First-principles data

When bismuth indate (#161) is calculated with r2SCAN, the bulk modulus is 88 GPa.

When Ca5Ag4Mg5F24 (P21/c) is calculated with r²SCAN+rVV10, the bulk modulus is 80 GPa.

We ran PBEsol on Cd3Zr2 (#139) and found that its bulk modulus is 85 GPa.

When CHf5O8 (#164) is calculated with r2SCAN, the bulk modulus is 260 GPa.

We ran r2SCAN on Bi2CuO10SbTe2 (#2) and found that its bulk modulus is 34 GPa.

When CrO8Sr2W (#82) is calculated with r2SCAN, the bulk modulus is 76 GPa.

When BiPdRhZn (#63) is calculated with PBEsol, the bulk modulus is 142 GPa.

We ran r2SCAN on GaGe3IrRu3 (#146) and found that its bulk modulus is 192 GPa.

We ran r2SCAN on molybdenum mononitride (#64) and found that its bulk modulus is 343 GPa. In experiments on MoN (δ, hexagonal), the bulk modulus is 345 GPa.

When Ta7W (#200) is calculated with r²SCAN+rVV10, the bulk modulus is 220 GPa.

We ran r2SCAN on CoTe3 (R-3) and found that its bulk modulus is 57 GPa.

When lithium orthovanadate (#215) is calculated with r²SCAN+U, the bulk modulus is 72 GPa.

We ran r2SCAN on B3Ge2Mn8 (#59) and found that its bulk modulus is 124 GPa.

We ran r2SCAN on BeCa2N2 (#72) and found that its bulk modulus is 110 GPa.

When kotoite-type cadmium orthoborate is calculated with r2SCAN, the bulk modulus is 128 GPa.

We ran r2SCAN on LaTc27Ti26 (#221) and found that its bulk modulus is 210 GPa.

When BaGe2Ir2 (#139) is calculated with r²SCAN+rVV10, the bulk modulus is 82 GPa.

We ran r2SCAN on RhSnCl5 (P21) and found that its bulk modulus is 7 GPa.

We ran r²SCAN+rVV10 on BeGaPTe (#160) and found that its bulk modulus is 73 GPa.

We ran r2SCAN on Au9K2Mg (#187) and found that its bulk modulus is 84 GPa.

When NbSb (#85) is calculated with r2SCAN, the bulk modulus is 95 GPa.

When Cs3S3Ti (#64) is calculated with r2SCAN, the bulk modulus is 18 GPa.

We ran r2SCAN on O8Ti3Zr (#13) and found that its bulk modulus is 204 GPa.

We ran r2SCAN on stibiocolumbite (NbO4Sb) and found that its bulk modulus is 73 GPa.

We ran r²SCAN+rVV10 on Bi2Sr9Te6 (#2) and found that its bulk modulus is 33 GPa.

We ran r²SCAN+rVV10 on GaIn3N4 (#121) and found that its bulk modulus is 156 GPa.

We ran r2SCAN on aluminium fluoride (#227) and found that its bulk modulus is 83 GPa. Experimentally, AlF3 (R-3c) has a bulk modulus of 53.06 GPa (powder, 295 K, diamond-anvil X-ray diffraction).

We ran r2SCAN on O6Pa2Sr (#162) and found that its bulk modulus is 83 GPa.

We ran r²SCAN+rVV10 on Be5Sb2Te4 (#20) and found that its bulk modulus is 57 GPa.

When iridium trioxide (#52) is calculated with r2SCAN, the bulk modulus is 93 GPa.

When Co20CsGe6 (#164) is calculated with r2SCAN, the bulk modulus is 124 GPa.

When BiS3Sc (#161) is calculated with r2SCAN, the bulk modulus is 63 GPa.